Computed values

formula; symmetry; theory; average volume per atom [Å³ per atom]; expt.
In2O3; Fdd2; r²SCAN+D3(BJ)-ATM; 12.1; In2O3 (R-3c): volume 12.61 Å³/atom (diffraction)
Al3BAs4; P-43m, no. 215; r²SCAN+D3(BJ); 20.2; -